rhombohedral titanium gold carbide (Ti₂AuC) in R3̄m was studied in MACE-MPA-0 (machine-learned potential), where its mean atomic volume equals 14.2 Å³ per atom.

Within SevenNet-0 (machine-learned potential), BaSrCuO2Se in I4/mmm is found to have a polycrystalline shear wave velocity of 2.339 km/s and a Debye temperature derived from elastic moduli of 287.4 K.

monoclinic potassium magnesium copper sulfide (KMgCuS₂) in P2/c (sheared by +3% between the [001] and [010] axes) was studied in HSE06 hybrid DFT, where its calculated Eg (direct) equals 3.687 eV.

Within r2SCAN meta-GGA, FePdCu2 in P4mm (+1% uniaxial strain along [100]) is found to have a mean atomic volume of 12.7 Å³ per atom.

BaCd2O3 in Immm was studied in DFT-LDA, where its frequency of the lowest Γ-point optical mode (negative values denote imaginary frequencies) equals -172.9 1/cm.

Within r2SCAN meta-GGA, cubic MoNiAl₂ intermetallic in Fm3̄m ((001)-plane biaxial strain: +3%, cell clamped out of plane) is found to have a frequency of the lowest Γ-point optical mode (negative values denote imaginary frequencies) of 159.1 1/cm.

trirutile MgBi₂O₆ (+1% equibiaxial strain in (001)) was studied in CAM-B3LYP, where its calculated Eg (direct) equals 3.985 eV. When MgBi2O6 (P42/mnm) is measured, the band gap is 1.8 eV (approximate, n-type conducting).

monoclinic zirconium titanium vanadium sulfide (ZrTiVS₆) in Cm (cell parameters taken from ZrTiSnS₆) was studied in rVV10, where its highest spin magnetic moment among all atomic sites equals 1.030 μ_B.

hexagonal silver rhodium oxide (AgRhO₂) in P6₃/mmc (cell parameters taken from AuRhO₂) was studied in M05-2X, where its calculated VBM–CBM gap equals 5.67 eV. Experimentally, AgRhO2 (R-3m) has an optical gap of 1.7 eV (the onset of absorption, at an unstated temperature, by diffuse reflectance, on a powder in KBr).

Within DD-r2SCANH, cubic manganese zirconium fluoride (MnZrF₆) in Fm3̄m (cell parameters taken from MnTiF₆) is found to have a highest spin magnetic moment among all atomic sites of 4.438 μ_B.

Within vdW-DF3-opt1, monoclinic NbZr₂S₃Te₃ in Cm is found to have an electronic DOS in a window of about ±0.2 eV centered on the Fermi energy of 0.508 states/eV per atom.

Cr3Si-type Ti₃Pt (sheared by +4.5% between the [001] and [110] axes) was studied in HSE06 hybrid DFT, where its frequency of the lowest Γ-point optical mode (negative values denote imaginary frequencies) equals 114.8 1/cm.

Within DFT (PBEsol), C40 CrSi₂ ((0001)-plane biaxial strain: -3%, cell clamped out of plane) is found to have a frequency of the lowest Γ-point optical mode (negative values denote imaginary frequencies) of 212.7 1/cm.

hcp Ag (sheared by +4.5% between the [0001] and [112̄0] axes) was studied in r2SCAN+SOC, where its calculated VBM–CBM gap equals 0.00 eV. As measured, unstrained Ag (Fm-3m) has a band gap of 0 eV (a metal, no gap).

Within HSE06 hybrid DFT, Sr2Ta2O7 in C2/m (on the lattice of Ca2Ta2O7) is found to have a calculated VBM–CBM gap of 6.17 eV. As measured, unstrained Sr2Ta2O7 (Cmcm) has a band gap of 4.6 eV.

MgCdZnSe3 in P63mc was studied in PET-OMAD-S (machine-learned potential) (remark: without LO-TO splitting), where its highest-frequency Γ mode without LO–TO splitting equals 314 1/cm.

rock-salt AlN ((111)-plane biaxial strain: -1.5%, cell clamped out of plane) was studied in N12, where its strain energy per atom equals 9.030 meV per atom and its mean biaxial stress (tension positive) equals -12.14 GPa.

Within GFN1-xTB (tight binding), orthorhombic SiC in Imm2 (+1.6% equibiaxial strain in (100)) is found to have a mean atomic volume of 11.9 Å³ per atom. In the lab, unstrained SiC (R3m) shows a volume of 10.35 Å³/atom (diffraction).

PbMoF6 in R-3 was studied in PBEsol+DMFT, where its maximum long-time d-shell magnetic moment in the paramagnetic phase equals 1.884 μ_B and its max. instantaneous d moment equals 2.112 μ_B.

Within DFT (PBEsol), cubic MgAgPdZn intermetallic in F4̄3m (cell parameters taken from MgRhPdZn) is found to have a total EPC strength λ of 0.249 and an electron mean free path at 300 K of 20.04 nm.

CaYAsS in R3m was studied in r2SCAN meta-GGA, where its directionally averaged hole effective mass (harmonic mean) equals 0.408 mₑ.

monoclinic Ba₂Sb₂O₅ in P2₁/c was studied in MACE-MPA-0+D3(BJ) (machine-learned potential), where its frequency of the lowest Γ-point optical mode (negative values denote imaginary frequencies) equals 36.68 1/cm.

Within HSE06 hybrid DFT, monoclinic Ge₇C in Cm (cell parameters taken from Si₇C) is found to have a calculated VBM–CBM gap of 0.00 eV.

tetragonal YZnIn₂ intermetallic in P4/mmm was studied in r2SCAN meta-GGA, where its mean atomic volume equals 22.4 Å³ per atom.